{"formula": "Bi3Sb3Se5S4", "case": "isolated sheet", "xc": "SevenNet-0 (machine-learned potential)", "formation enthalpy [eV/atom]": -0.32}
{"formula": "orthorhombic RhGe", "sg": "Pnma", "xc": "DFT-PBEsol", "formation enthalpy [eV/atom]": -0.59, "experimental value": "formation enthalpy = -110 kJ/mol (by direct synthesis calorimetry)"}
{"formula": "tetragonal AgAuSn", "sg": "I4mm", "xc": "revPBE", "remark": "doubtful: it includes the strain energy of another functional's geometry", "formation enthalpy [eV/atom]": 0.02}
{"formula": "rhombohedral Zr3WTiC5", "sg": "R3m", "xc": "SevenNet-l3i5 (machine-learned potential)", "formation enthalpy [eV/atom]": -0.67}
{"formula": "rhombohedral Al2InGaO6", "sg": "R3", "xc": "DFT (LDA)", "remark": "doubtful: it includes the strain energy of another functional's geometry", "formation enthalpy [eV/atom]": -2.71}
{"formula": "orthorhombic Ni2GeSi", "sg": "Pmc2_1", "xc": "optB86b-vdW", "remark": "doubtful: it includes the strain energy of another functional's geometry", "formation enthalpy [eV/atom]": -0.39}
{"formula": "orthorhombic Al4AsP2Sb", "sg": "Amm2", "xc": "DFT-PBE", "formation enthalpy [eV/atom]": -0.42}
{"formula": "monoclinic Mg2ZnCl6", "sg": "C2/m", "xc": "PET-OMat-S+D3(BJ) (machine-learned potential)", "formation enthalpy [eV/atom]": -1.88}
{"formula": "tetragonal CdZn4Se5", "sg": "I-4m2", "xc": "PET-MAD-S 1.6 (machine-learned potential)", "formation enthalpy [eV/atom]": -0.84}
{"formula": "orthorhombic HfTiC2", "sg": "Pmmn", "xc": "DFT-PBE", "formation enthalpy [eV/atom]": -0.90}
{"formula": "Cd6S4TeSe", "sg": "Cm", "xc": "PET-MAD-S 1.6 (machine-learned potential)", "formation enthalpy [eV/atom]": -0.65}
{"formula": "3R-Nb2CS2", "xc": "rev-vdW-DF2", "formation enthalpy [eV/atom]": -1.05}
{"formula": "L12 MgAg3", "sg": "Pm-3m", "xc": "PET-OMAD-S (machine-learned potential)", "formation enthalpy [eV/atom]": -0.16}
{"formula": "orthorhombic Ca2PtZn", "sg": "Amm2", "xc": "DFT (LDA)", "remark": "doubtful: it includes the strain energy of another functional's geometry", "formation enthalpy [eV/atom]": -0.62}
{"formula": "orthorhombic WGeSi", "sg": "Cmcm", "xc": "DFT (LDA)", "remark": "doubtful: it includes the strain energy of another functional's geometry", "formation enthalpy [eV/atom]": -0.20}
{"formula": "monoclinic WMoS2Te2", "sg": "Cm", "xc": "r²SCAN+D3(BJ)", "formation enthalpy [eV/atom]": -0.59}
{"formula": "monoclinic Ge2SSe", "sg": "P2_1/m", "xc": "rVV10", "formation enthalpy [eV/atom]": -0.34}
{"formula": "Bi5SbTe2Se7", "case": "isolated sheet", "xc": "DFT-PBEsol", "formation enthalpy [eV/atom]": -0.28}
{"formula": "orthorhombic Pt10In2AsP", "sg": "Pmmm", "xc": "DFT-PBE", "remark": "doubtful: it includes the strain energy of another functional's geometry", "formation enthalpy [eV/atom]": -0.33}
{"formula": "TiBiFeRuO6", "sg": "R3", "xc": "DFT (r2SCAN)", "remark": "doubtful: it includes the strain energy of another functional's geometry", "formation enthalpy [eV/atom]": -1.78}
{"formula": "monoclinic LiSrB3S6", "sg": "Cc", "xc": "DFT (r2SCAN)", "remark": "doubtful: it includes the strain energy of another functional's geometry", "formation enthalpy [eV/atom]": -1.06}
{"formula": "hexagonal Ta4NbVN6", "sg": "P-6", "xc": "optB88-vdW", "remark": "doubtful: it includes the strain energy of another functional's geometry", "formation enthalpy [eV/atom]": -1.41}
{"formula": "Hg3AsSe3SI", "sg": "P63mc", "xc": "PET-OMat-S+D3(BJ) (machine-learned potential)", "formation enthalpy [eV/atom]": -0.23}
{"formula": "orthorhombic CrTiZrN3", "sg": "Imm2", "xc": "DFT-PBEsol", "remark": "doubtful: it includes the strain energy of another functional's geometry", "formation enthalpy [eV/atom]": -1.66}